| Compound | Space group | Case | Method | Remark | Formation energy [eV per atom] | experiment |
|---|---|---|---|---|---|---|
| monoclinic WTi3O8 | P2/m | - | TPSS | doubtful: it includes the strain energy of another functional's geometry | -2.73 | - |
| tetragonal K2SnBrClI4 | I4mm | - | PET-MAD-S 1.6 (machine-learned potential) | - | -1.28 | - |
| hexagonal Zr3Ta2Si3 | P63/mcm | - | RPBE | - | -0.77 | - |
| orthorhombic WMoGeSi3 | Amm2 | - | PET-OMat-S (machine-learned potential) | - | -0.29 | - |
| trigonal Al3AsSb2 | P3m1 | - | BLYP+D3 | - | -0.50 | - |
| tetragonal TaNbCN | P4/mmm | - | PBEsol | - | -0.91 | - |
| γ-AgI | - | - | PET-OMat-S (machine-learned potential) | - | -0.38 | formation enthalpy = -14.91 kcal/mol (zinc blende (γ)) |
| Cu2As | P4/nmm | - | LDA | doubtful: it includes the strain energy of another functional's geometry | 0.01 | - |
| monoclinic Mn2PdCdSb2 | Pm | - | PBE | doubtful: it includes the strain energy of another functional's geometry | 0.03 | - |
| tetragonal Rb2PbCdCl6 | P4/mmm | - | PBEsol | - | -1.47 | - |
| tetragonal HfSnN2F2 | P-4m2 | - | revPBE | - | -1.62 | - |
| tetragonal Ba2ZrHfO6 | P4/mmm | - | MS2 | doubtful: it includes the strain energy of another functional's geometry | -3.55 | - |
| CaAl2Si2-type BaMg2As2 | P-3m1 | - | PBE | - | -0.96 | - |
| CdPbTe2 | P3m1 | - | r2SCAN | - | -0.40 | - |
| tetragonal WReO6 | P4/mmm | - | PBE | doubtful | -1.87 | - |
| rhombohedral TiTa2Nb2N5 | R-3m | - | r2SCAN | doubtful: it includes the strain energy of another functional's geometry | -1.18 | - |
| monoclinic HfNb2TiSi8 | Cm | - | r2SCAN | - | -0.47 | - |
| NiAs-type CrSb | - | started as P63/mmc | PBE | - | 0.10 | formation enthalpy = -6 kJ/mol (give or take 0.028, at 298 K, by direct synthesis calorimetry) |
| trigonal Sn3MoS2Se6 | P3m1 | - | rev-vdW-DF2 | - | -0.21 | - |
| orthorhombic TaSbO5 | Cmcm | - | PBE | - | -1.89 | - |
| monoclinic Mg2CdCaS4 | Cm | - | LDA | - | -1.45 | - |
| Fe2CoNi | P2/m | - | SCAN | doubtful: it includes the strain energy of another functional's geometry | -0.03 | - |
| Ti2Au3In3 | Amm2 | - | r2SCAN | doubtful: it includes the strain energy of another functional's geometry | -0.22 | - |
| orthorhombic Ti2N2O | Cmc21 | - | PBEsol | doubtful: it includes the strain energy of another functional's geometry | -1.90 | - |
| trigonal HfTaCSn | P3m1 | - | SevenNet-l3i5 (machine-learned potential) | - | 0.48 | - |
| tetragonal Hg3SnS2Te2 | P4/mmm | - | r2SCAN | - | -0.11 | - |
| NiCu | Fdd2 | - | RPBE | - | 0.06 | - |
| rhombohedral MoCo3GeSi3 | R3 | - | LDA | - | -0.35 | - |
| monoclinic HfNbN2 | Cm | - | PBEsol | - | -1.62 | - |
| rhombohedral YScAl2As4 | R-3m | - | WC | doubtful: it includes the strain energy of another functional's geometry | -0.80 | - |
| LaIrSi3 | I4mm | - | PBEsol | doubtful: it includes the strain energy of another functional's geometry | -0.91 | - |
| Ba2TiPbO6 | P4/mmm | - | PW91 | doubtful: it includes the strain energy of another functional's geometry | -2.55 | - |